DFT (PBE) gives Ag2PdO2 (space group Immm) a volume of 14.2 Å³/atom. Experiment gives it a volume of 13.56 Å³/atom (diffraction).

DFT (PBEsol) predicts that WCrO6 (space group Pmma) has a volume of 13.6 Å³/atom.

BLYP predicts that TaNb4VN6 (space group P-6) has a volume of 11.7 Å³/atom.

RPBE gives Al4CoRu3 (space group Im-3m) a volume of 13.4 Å³/atom.

DFT-LDA gives 2H graphite (C) a volume of 8.6 Å³/atom. In experiments on it, the volume is 8.82 Å³/atom (diffraction).

DFT (PBEsol) gives ordered Sc0.6In0.4N (space group I4/mmm) a volume of 11.8 Å³/atom.

SevenNet-l3i5 (machine-learned potential) gives AgCuAs2S2 (space group Pmn21) a volume of 21.9 Å³/atom.

DFT (PBEsol) gives SnSSe (space group Imma) a volume of 24.7 Å³/atom.

rev-vdW-DF2 predicts that Hf2TaW2C5 (space group C2/m) has a volume of 11.1 Å³/atom.

MACE-MPA-0 (machine-learned potential) predicts that cubic AlP has a volume of 20.7 Å³/atom.

DFT (PBEsol) gives ordered AlP0.5Sb0.5 (space group Pmm2) a volume of 24.5 Å³/atom.

DFT (PBEsol) predicts that Ce2Cu3Zn (space group Cm) has a volume of 17.7 Å³/atom.

MACE-MPA-0 (machine-learned potential) gives MgAu (space group R-3m) a volume of 18.0 Å³/atom. In experiments on MgAu (Pm-3m), the volume is 17.48 Å³/atom (diffraction).

DFT (PBEsol) predicts that HfMoO5 (space group Pmc21) has a volume of 17.4 Å³/atom.

DFT (PBE) gives ordered In1.5Ga0.5O3 (space group R3) a volume of 12.4 Å³/atom.

MACE-MPA-0 (machine-learned potential) gives MoSi3C4 (space group P3m1) a volume of 11.0 Å³/atom.